Calculated properties

With DD-RSH-CAM, we obtain for chalcopyrite magnesium germanium diarsenide a theoretical band gap by DD-RSH-CAM of 1.69 eV.
With DD-RSH-CAM, we obtain for KHoO2 [R-3m] (remark: 4f levels left out) a theoretical band gap by DD-RSH-CAM of 7.34 eV.
Calculations on Na3Mg2SbS6 [C2/m] with DD-RSH-CAM yield a theoretical band gap by DD-RSH-CAM of 2.68 eV.
With DD-RSH-CAM, we obtain for Na3Ca2BiO6 [Fddd, No. 70] a theoretical band gap by DD-RSH-CAM of 4.87 eV.
Calculations on Mg5ZnO6 [C2/m, No. 12] with DD-RSH-CAM yield a theoretical band gap by DD-RSH-CAM of 7.48 eV.
Calculations on AgBSe2 [I-42d, No. 122] with DD-RSH-CAM yield a theoretical band gap by DD-RSH-CAM of 2.76 eV.
Calculations on gamma-germanium(II) telluride [Pnma, No. 62] with DD-RSH-CAM yield a theoretical band gap by DD-RSH-CAM of 0.27 eV. Measurements on GeTe (amorphous) find an optical gap of 0.5 eV (300 K, photon energy where absorption coefficient is 100 cm-1, optical absorption).
With DD-RSH-CAM, we obtain for wurtzite-derived magnesium germanium nitride (atoms: as cut) a theoretical band gap by DD-RSH-CAM of 4.89 eV. Measurements on MgGeN2 (Pna21) find a band gap of 4.28 eV (film, optical transmittance).
With DD-RSH-CAM, we obtain for NaC5H2O5N3·2H2O [P-1] a theoretical band gap by DD-RSH-CAM of 5.52 eV.
With DD-RSH-CAM, we obtain for Y3AlO6 [Cmc21] a theoretical band gap by DD-RSH-CAM of 7.54 eV.
Calculations on InGa2N3 [Cmc2_1, No. 36] with DD-RSH-CAM yield a theoretical band gap by DD-RSH-CAM of 2.48 eV.
With DD-RSH-CAM, we obtain for Mg2NCl [R-3m] a theoretical band gap by DD-RSH-CAM of 4.55 eV.
Calculations on ordered MgSe0.5S0.5 [P-4m2, No. 115] with DD-RSH-CAM yield a theoretical band gap by DD-RSH-CAM of 4.78 eV.
With DD-RSH-CAM, we obtain for orthorhombic barium silicide a theoretical band gap by DD-RSH-CAM of 1.26 eV. As measured, BaSi2 (Pnma) has a band gap of 1.3 eV (orthorhombic, BaSi2 type, 300 K, indirect; one of two listed values).
With DD-RSH-CAM, we obtain for B4C (tetraboron carbide) [Cm, No. 8] a theoretical band gap by DD-RSH-CAM of 4.02 eV. Experimentally, B4C (icosahedral, R-3m) has a band gap of 2.0 eV.
Calculations on RbSnF3 [R-3, No. 148] with DD-RSH-CAM yield a theoretical band gap by DD-RSH-CAM of 6.95 eV.
Calculations on MgC2S2O6F6 (Mg(OTf)2) [R-3, No. 148] with DD-RSH-CAM yield a theoretical band gap by DD-RSH-CAM of 12.73 eV.
Calculations on rock-salt BaS [Fm-3m] with DD-RSH-CAM yield a theoretical band gap by DD-RSH-CAM of 3.91 eV. Experimentally, BaS (Fm-3m) has a band gap of 3.78 eV (rock salt, indirect).
Calculations on ZnBeSi2N4 [I-4, No. 82] with DD-RSH-CAM yield a theoretical band gap by DD-RSH-CAM of 5.60 eV.
Calculations on Ca2Mg(CO3)3 [P-3c1, No. 165] with DD-RSH-CAM yield a theoretical band gap by DD-RSH-CAM of 9.96 eV.
Calculations on Ba3SeO6 [C2/m, No. 12] with DD-RSH-CAM yield a theoretical band gap by DD-RSH-CAM of 6.28 eV.
With DD-RSH-CAM, we obtain for Ba2Zn(PO4)2 [C2/m] a theoretical band gap by DD-RSH-CAM of 8.09 eV.
Calculations on AgMgInSe3 [Cm, No. 8] with DD-RSH-CAM yield a theoretical band gap by DD-RSH-CAM of 1.75 eV.
Calculations on YLF (lithium yttrium tetrafluoride) with DD-RSH-CAM yield a theoretical band gap by DD-RSH-CAM of 14.20 eV. Experimentally, it has an optical gap of 10.5 eV (host band transition energy).
Calculations on MgTe [F-43m] with DD-RSH-CAM yield a theoretical band gap by DD-RSH-CAM of 4.09 eV. Experiment gives MgTe (F-43m) a band gap of 3.67 eV (2 K).
Calculations on Ag2CdGeS4 [Pmn21] with DD-RSH-CAM yield a theoretical band gap by DD-RSH-CAM of 2.38 eV. In experiments on Ag2CdGeS4 (Pna21), the band gap is 2.32 eV (UV/vis/NIR diffuse reflectance).
With DD-RSH-CAM, we obtain for La3AgSiS7 [P6_3, No. 173] a theoretical band gap by DD-RSH-CAM of 3.06 eV.
Calculations on Cs2Ag2ZrTe4 [C222, No. 21] with DD-RSH-CAM yield a theoretical band gap by DD-RSH-CAM of 2.23 eV.
With DD-RSH-CAM, we obtain for BaGa4O7 [C2/c, No. 15] a theoretical band gap by DD-RSH-CAM of 6.33 eV.
Calculations on MgAlON [Pca2_1, No. 29] (against: water) with DD-RSH-CAM yield a theoretical band gap by DD-RSH-CAM of 5.64 eV.
With DD-RSH-CAM, we obtain for Sn2P2S6 [R-3] a theoretical band gap by DD-RSH-CAM of 2.22 eV.